optB88-vdW gives hexagonal RbSc(SeO3)2 [P63mc, no. 186] a formation energy per atom of -1.91 eV atom⁻¹.
Experiment gives ZrO2 (Fm-3m) a = 5.07 Å (fluorite). r2SCANh predicts that cubic ZrO2 [Fm-3m] has an a of 5.077 angstrom.
In the lab, BPO4 (I-4) shows a = 4.341, c = 6.653 Å (H0_7). RPBE predicts that cristobalite-type BPO4 [I-4] has an a of 4.495 angstrom and a c of 6.753 angstrom.
As measured, BaDy2CuO5 (Pnma) has a static permittivity of 14.9 (ceramic, microwave frequency). DFT-LDA gives BaDy2CuO5 [Pnma] an εs of 21.3.
BLYP gives α-sodium tetraborate an a of 6.672 angstrom, a cell parameter along the b axis of 8.889 angstrom, a c of 10.744 angstrom, an angle between the b and c axes of 93.56 deg, a β of 94.03 deg and an angle between the a and b axes of 91.06 deg.
HSE06+D3 predicts that La4Cu6MnS10 [P-1] (remark: D3 may have made this false; in its own antiferromagnetic order) has a magnetic moment of 0.00 μ_B/atom.
r2SCAN0 predicts that hexagonal Ba3ZnSb2O9 [P63/mmc, no. 194] has a theoretical band-gap energy of 5.65 eV.
BLYP gives Li2Mo2O5(SeO3)2 [Pmn21] a formation energy per atom of -1.70 eV atom⁻¹.
In experiments on AlAs (F-43m), the zone-centre TO phonon is 364 cm⁻¹ (300 K). vdW-DF-cx gives zinc-blende AlAs [F-43m] a TO phonon frequency at Γ of 352 cm⁻¹.
r2SCANh gives monoclinic Ca4GdO(BO3)3 (GdCOB) [Cm, no. 8] a Gd spin magnetic moment ms of 6.86 Bohr magnetons.
r2SCAN+D3 predicts that L12 YbIn3 has a longitudinal elastic wave velocity of 3.41 km/s, a speed of sound (shear) of 2.01 km/s and a θD of 230 K.
Measurements on MgB2 (P6/mmm) find a bulk modulus of 147.2 GPa. MS2, Reuss's bound, as under hydrostatic pressure gives hexagonal magnesium diboride a B0 of 150 GPa.
When V (Im-3m) is measured, the longitudinal speed of sound is 6000 m/s (bcc), the transverse speed of sound is 2.78 km/s (polycrystal, 295 K, ultrasonic interferometry) and the Debye temperature is 399 K. DFT (PBEsol) gives bcc vanadium a longitudinal elastic wave velocity of 6.14 km/s, a speed of sound (shear) of 2.35 km/s and a θD of 328 K.
Measurements on GdRh2 (Fd-3m) find a saturation moment per atom of 2.27 μB (cubic Laves). PBE+D3 predicts that C15 GdRh2 has a magnetic moment of 2.34 μ_B/atom.
As measured, LiMnPO4 (Pnma) has an ordered moment of 4.29 μB (for Mn). r2SCANh predicts that lithiophilite (lithium manganese phosphate) has a Mn spin magnetic moment ms of 4.24 Bohr magnetons.
Experimentally, Cd4P2I3 (Pbca) has a = 12.654, b = 12.89, c = 12.725 Å (diffraction, on the paper's own axes). r2SCAN+D4 gives orthorhombic Cd4P2I3 [Pbca, no. 61] an a of 12.648 angstrom, a cell parameter along the b axis of 12.960 angstrom and a c of 12.737 angstrom.